vdW-DF-C09 predicts that Au2Bi2PNCl2 in R3m (at 3 GPa) has a mean atomic volume of 21.8 Å³/atom.
r²SCANh predicts that wurtzite InN has a calculated lowest direct bandgap of 0.561 eV. When InN (P63mc) is measured, the band gap is 0.7 eV (photoluminescence).
GGA-PBEsol gives Ga4P2SbAs in Cm (-1.2% biaxial strain in the (001) plane) a total energy per atom referenced to zero strain of 2.969 meV/atom and a mean in-plane stress σ∥ (positive = tensile) of -1.660 GPa.
r²SCAN predicts that orthorhombic ThAl in #63 (uniaxial strain ε = +1.2% along [100]) has a maximum distance from Th to its first-shell neighbors of 3.337 Å and a ⟨ε⊥⟩ of -0.346 %.
GGA-PBEsol predicts that rhombohedral PbSrF4 in #166 has a formation enthalpy of -3.16 eV per atom.
PET-OMAD-S (machine-learned potential) gives monoclinic V2TaTiC4 in #13 (-1.5% equibiaxial strain in (100)) a total energy per atom referenced to zero strain of 7.198 meV/atom and a mean in-plane stress σ∥ (positive = tensile) of -8.066 GPa.
PBE+D3 gives ceria (CeO2) in #225 (uniaxial strain ε = +3% along [111]) a total energy per atom referenced to zero strain of 4.958 meV/atom and a uniaxial stress σ (positive in tension) of 3.885 GPa.
PET-OMat-S (machine-learned potential) gives tetragonal CSi3 in #115 a mean atomic volume of 14.9 Å³/atom.
HSE predicts that tetragonal LiAlHf2O6 in #123 has a calculated lowest direct bandgap of 1.515 eV.
TPSS gives MgZnSSe in P3m1 a calculated lowest direct bandgap of 2.115 eV.
HSEsol gives orthorhombic Al2AsSb in #25 a calculated band gap of 1.52 eV.
GGA-PBEsol predicts that antifluorite Mg2Sn in #225 (P = 2 GPa) has a mean atomic volume of 24.7 Å³/atom. Experimentally, Mg2Sn (Fm-3m) at ambient pressure has a volume of 25.73 Å³/atom (diffraction).
GGA-PBEsol gives trigonal TlInN2 in #156 (+1% equibiaxial strain in (10-10)) a total energy per atom referenced to zero strain of 1.648 meV/atom and a mean in-plane stress σ∥ (positive = tensile) of 1.864 GPa.
DFT-LDA predicts that zinc-blende AlP in #216 (+1.5% uniaxial deformation along [001], cell otherwise fixed) has an εs of 10.6. Experimentally, unstrained AlP (F-43m) has a static permittivity of 9.8 (300 K).
GGA-PBE predicts that MoSiC2 in P63mc (+1% biaxial strain in the (0001) plane) has a lowest zone-centre optic mode frequency (negative when imaginary) of 80.57 cm⁻¹.
SevenNet-0 (machine-learned potential) predicts that a sheet of ScInSe2Te (remark: without LO-TO splitting) has a highest phonon wavenumber at q = 0 (without LO–TO splitting) of 227 cm⁻¹.